Computed values

hcp Y (space group P63/mmc) by vdW-DF3-opt2 -> bulk modulus 43 GPa; vs lab value: bulk modulus = 41.2 GPa (CRC Handbook value)